Calculated properties

trigonal WSSe [P$\bar{3}$m1, No. 164] (ε_[1$\bar{1}$00] = -1.2%, uniaxial) was studied in PBE0, where its computed smallest direct gap equals 3.092 eV. In experiments on WSSe (alloy, P63/mmc), the optical gap is 1.77 eV (1 layer, micro-photoluminescence peak).

AgLuO2 [R-3m] was studied in PET-MAD-S 1.6+D3(BJ) (machine-learned potential), where its volume equals 13.4 Å³ per atom.

Within PW91, a 2D slab of CdPb$_5$O$_6$ (remark: doubtful) is found to have an electron affinity of 2.32 eV.

Within GGA-PBEsol, a 2D slab of ZnPbCl$_6$ (remark: doubtful) is found to have a hole mass (harmonic mean over directions) of 2.748 m_e.

hexagonal ZrSiC$_2$ [P6$_3$mc, No. 186] was studied in r²SCAN, where its lowest optical phonon at the zone centre (negative if imaginary) equals 49.44 cm⁻¹.

FeRhNi2 [F-43m] was studied in GGA-PBEsol (remark: doubtful), where its spin polarisation near the Fermi level equals -50.40 %.

Within PET-OMat-S (machine-learned potential), cubic TiMoNi$_4$ [F$\bar{4}$3m, No. 216] is found to have an energy of formation of -0.15 eV per atom.

Within GGA-PBEsol, cubic WSe$_3$ (tungsten triselenide) [Pm$\bar{3}$m, No. 221] is found to have an elastic constant C44 of 15.30 GPa.

monoclinic Pb$_3$ZrTi$_2$O$_9$ [Cm, No. 8] was studied in GGA-PBEsol, where its volume equals 13.1 Å³ per atom.

Within SevenNet-l3i5 (machine-learned potential), Zn2FeSi [Fm-3m] (remark: not the ground state) is found to have an elastic constant C11 of 55.32 GPa, an elastic constant C12 of 101.6 GPa and an elastic constant C44 of 35.70 GPa.

Within WC, Fe5W3 [Im-3m] is found to have a net moment of 1.08 μB per atom.

orthorhombic Pb$_3$CdSn$_2$Se$_6$ [Cmmm, No. 65] was studied in r²SCAN, where its computed band gap equals 0.00 eV.

AuAgTe4 [P2/c] (-4.5% biaxial strain in the (100) plane) was studied in r²SCAN (remark: doubtful), where its energy relative to the unstrained cell equals 25.99 meV/atom.

pyrochlore Y$_2$Mn$_2$O$_7$ (+2% isotropic strain within the (110) plane) was studied in GGA-PBEsol, where its hole mass (harmonic mean over directions) equals 1.812 m_e, its largest spin moment on one atom equals 2.808 μB, its energy relative to the unstrained cell equals 9.995 meV/atom and its mean in-plane stress, positive in tension equals 7.488 GPa.

ZnTe (zinc telluride) (ε_[110] = -1.5%, uniaxial) was studied in bond-order (force field), where its energy relative to the unstrained cell equals 1.188 meV/atom and its uniaxial stress, positive in tension equals -0.936 GPa.

YAlN2 [P3m1] was studied in RPBE, where its mean electron mass equals 0.32 electron masses.

Within r²SCAN, trigonal AgAuCuSn [P3m1, No. 156] (-2% isotropic strain within the (0001) plane) is found to have a volume of 19.3 Å³ per atom.

Within rev-vdW-DF2, tetragonal CaSnCl$_4$ [P4/nmm, No. 129] (under an applied pressure of 2 GPa) is found to have a hole mass (harmonic mean over directions) of 1.354 m_e.

orthorhombic Tl$_2$OsCl$_3$Br$_3$ [Fmm2, No. 42] was studied in MACE-MPA-0 (machine-learned potential), where its energy of formation equals -0.77 eV per atom.

tetragonal Ti$_2$Sn$_3$O$_{10}$ [P4$_2$/mnm, No. 136] was studied in MACE-MPA-0 (machine-learned potential) (remark: without LO-TO splitting), where its top optical phonon equals 731 cm⁻¹.

Within MACE-MPA-0 (machine-learned potential), orthorhombic W$_2$Nb$_3$ [Fmmm, No. 69] is found to have a volume of 17.3 Å³ per atom.

trigonal HgCd$_2$SeTe$_2$ [P3m1, No. 156] was studied in GGA-PBEsol, where its density equals 6.499 g/cm³, its mean distance to the nearest neighbour equals 2.728 Å, its lattice constant a equals 4.510 Å, its lattice constant c equals 11.02 Å and its mean distance from the Cd site to its 4 nearest neighbours equals 2.743 Å.

ε-Ag3Sn [Pmmn] was studied in PW91, where its density of states within about 0.2 eV of the Fermi level equals 0.277 states/eV per atom.

monoclinic Pt$_4$SiGe$_3$ [Pm, No. 6] (+2% isotropic strain within the (100) plane) was studied in r²SCAN, where its longest distance from Pt to its first shell of neighbours equals 3.144 Å and its strain normal to the (100) plane equals -2.074 %.